In the lab, PbS0.5Se0.5 (alloy, Fm-3m) shows a band gap of 0.33 eV (300 K). When rhombohedral ordered PbS0.5Se0.5 (space group R-3m, #166) is calculated with HSE06@PBE, the calculated band gap is 0.58 eV.
We ran LDA on monoclinic PtSSe (space group Cm, #8) (Cm atomic arrangement) and found that its calculated band gap is 0.00 eV.
When HfZrO4 (space group Pc) is calculated with GGA-PBEsol, the calculated band gap is 3.74 eV.
When a two-dimensional structure of bismuth indium bromide (BiInBr6) is calculated with HSE06, the calculated band gap is 3.96 eV.
We ran GGA-PBE on orthorhombic ordered Ta0.375Nb0.625N (space group Imm2, #44) (uniaxial ε_[001] = +2.4%, ε⊥ = 0) and found that its calculated band gap is 0.00 eV.
When monoclinic Ga2GeO7Si (space group Cm, #8) is calculated with revPBE, the calculated band gap is 3.22 eV.
We ran AM05 on tetragonal barium scandium niobium oxide (Ba2ScNbO6) (space group P4/mmm, #123) and found that its calculated band gap is 0.51 eV.
When monoclinic niobium tin oxide (NbSnO4) (space group P2/c, #13) is calculated with HSEsol, the calculated band gap is 0.00 eV.